| Crystal | Space group | Method | Computed electronic band gap [eV] | experiment |
|---|---|---|---|---|
| tetragonal LiAlGeSe4 | I-4 | HSE06 | 2.75 | - |
| orthorhombic CsCuTe | Pnma | r2SCAN | 1.71 | - |
| trigonal RbBe2AlF8 | P-3 | r²SCAN0 | 10.92 | - |
| KCuHfSe3 | Cmcm | HSE06 | 1.11 | KCuHfSe3 (P21/m): band gap = 1.3 eV (powder, diffuse reflectance) |
| tetragonal Ag2BaGeS4 | I-42m | DD-r²SCANH with spin-orbit coupling | 2.09 | band gap = 2.02 eV (powder, UV-Vis-NIR diffuse reflectance) |
| monoclinic CsReBr2Cl2 | C2/c | HSE06 | 3.12 | - |
| Hg3Se2F2 | I213 | HSE06+D3 | 2.73 | - |
| hexagonal RbYSe2 | P6_3/mmc | HSE06 | 2.82 | - |
| LaZnSn | P63/mmc | HSE06 | 0.00 | - |
| tetragonal HfW4Re3Os2 | P4/mmm | r2SCAN | 0.00 | - |
| cubic MgH2 | Pn-3m | r2SCAN | 3.88 | - |
| Cs2TiSb2S6 | P-3 | HSE06 | 1.84 | - |
| monoclinic CsTl4Br5 | C2/m | PBE | 2.89 | - |
| monoclinic PdPt2Cl6 | P2_1/c | HSE06 | 2.01 | - |
| AgGaS2 | Pmc21 | HSE06 | 1.94 | AgGaS2 (phase not stated): band gap = 2.7 eV (direct) |
| tetragonal Ag2SiP2 | I-42d | HSE06 | 0.70 | - |